formula; symmetry; system; method; theoretical electronic band gap [eV]; lab value
monoclinic SnBi4S7; Cm; -1.5% uniaxial strain along [100]; B3PW91; 1.3; -
monoclinic TaNbPdS6; Cm; -; LDA; 0.0; -
K2O (potassium oxide); -; free-standing 2D crystal; HSE; 1.3; -
triclinic NbVB2; P-1; -; GGA-PBEsol; 0.0; -
rhombohedral ScSCl; R3m; -; M06-HF; 9.2; -
monoclinic Li2HgSnSSe3; Cm; -; optB88-vdW; 0.8; -
orthorhombic HfGeO4 (hafnium germanate); Cmmm; -1.2% biaxial strain in the (100) plane; r2SCANh; 3.3; -
monoclinic RbLiCuAs; P21/m; +1% biaxial strain in the (001) plane; HSE; 1.3; -
tetragonal RhNi2Cu2Al5; P4mm; -; HSE12s; 0.0; -
rhombohedral Fe2S3 (iron(III) sulfide); R-3; -; GGA-PBEsol; 0.0; -
1T-hafnium diselenide; P-3m1; -; vdW-DF2; 0.8; band gap = 1.13 eV
hexagonal Ta6FeP2; P-62m; +3.38% shear strain between [1-100] and [11-20]; r²SCAN; 0.0; -
triclinic C8H10N14O4; P-1; +1% biaxial strain in the (001) plane; HSE06+D3; 3.2; -
orthorhombic V4O9; Pnma; -; rev-vdW-DF2; 0.0; -
vacancy-ordered double perovskite cesium hexachloroplatinate; Fm-3m; +1.6% uniaxial strain along [110], other dimensions held; evGW0@r2SCAN; 5.1; unstrained Cs2PtCl6 (Fm-3m): optical gap = 2.16 eV (powder)
tetragonal Ti3Pd5; P4/mmm; -2.4% uniaxial strain along [100]; GGA-PBEsol; 0.0; -